| Crystal | Space group | Functional | net magnetization [μB per atom] | expt. |
|---|---|---|---|---|
| manganese cobalt iron oxide (MnCo3Fe8O16) | P-4m2, no. 115 | r2SCAN | 0.92 | Co0.75Mn0.25Fe2O4 (alloy, Fd-3m): saturation moment per atom 0.4232 μB (nanostructure, 5 K, SQUID magnetometry to 50 kOe) |